Simulation summary

Mg3TaO4 (Cmmm) by r2SCAN => mass per unit volume 6.728 g/cm^3, mean distance to the closest neighbouring atom 2.095 Å, cell length a 6.226 Å, unit cell dimension b 8.736 Å, mean Ta-site bond distance (CN = 6) 2.238 Å
ordered K0.5Na0.5NbO3 (No. 8) by PBEsol => GH 59.99 GPa, Hill-averaged Young's modulus 157.6 GPa, polycrystalline Poisson's ratio ν (Hill average) 0.313, longitudinal sound speed in the polycrystalline material 6.972 km s⁻¹, transverse wave speed cT in a polycrystalline solid 3.636 km s⁻¹ [measured: K0.5Na0.5NbO3 (alloy, Amm2): Young's modulus = 102 GPa (298 K, poled ceramic, constant field); K0.5Na0.5NbO3 (alloy, Amm2): shear modulus = 54.6 GPa (ultrasonic interferometry at 2.7-10.8 GPa)]
NiPt3Te4 (Fmmm) by SevenNet-l3i5 (machine-learned potential) => B0 74 GPa
NaGaTe2 (No. 115), +1% biaxial strain in the (001) plane, other dimensions held by PBEsol => lowest photon energy hν with α ≥ 10 μm⁻¹ 2.283 eV, reflectivity at 589 nm 27.67 %, index of refraction at 589 nm 3.182, imaginary refractive index (589 nm) 0.326, index of refraction at 193 nm 1.403, imaginary refractive index (193 nm) 2.118
Sn3Sc6Te11Se (No. 8) by LDA (remark: doubtful: it includes the strain energy of another functional's geometry) => formation enthalpy -0.9 eV/atom
CdPb3S2SeTe (No. 107) by r2SCAN => mean atomic volume 29 Å3/atom
CaZn2S3 (C2/m) by r2SCAN => lowest ω_opt(Γ) (< 0 if imaginary) -69.91 cm⁻¹, orientationally averaged electronic relative permittivity εr,∞ 6.824, directionally averaged long-wavelength refractive index 2.612
LaGdH2I4 (No. 12) by PET-OMat-S+D3(BJ) (machine-learned potential) => formation enthalpy -1.5 eV/atom
BaAl2SnO6 (No. 148) by MACE-MPA-0+D3(BJ) (machine-learned potential) => mean atomic volume 15 Å3/atom
Cu2GeSe3 (Fdd2), at 2 GPa by PBEsol => mean atomic volume 21 Å3/atom [measured: Cu2GeSe3 (Cc) at ambient pressure: volume = 21.48 Å³/atom (293 K, diffraction)]
Mn2CoAl3 (No. 123), +3% biaxial strain in the (001) plane, other dimensions held by PBEsol => DOS near EF (about ±0.2 eV) 0.504 states/eV per atom, spin polarization around the Fermi energy -30.39 %, largest local spin magnetic moment μ_spin 2.340 μB, magnetocrystalline anisotropy energy (positive for an easy axis) 0.119 meV atom⁻¹, magneto-crystalline anisotropy energy (MAE) per volume (positive values favour an easy axis) 1.474 MJ/m³, orbital moment of the most magnetic element 0.031 μB
Sr4Zr3O10 (No. 139), +2% uniaxial strain along [110], other dimensions held by rigid-ion Morse (force field) => strain energy 4.811 meV atom⁻¹, uniaxial normal stress (compression negative) 5.035 GPa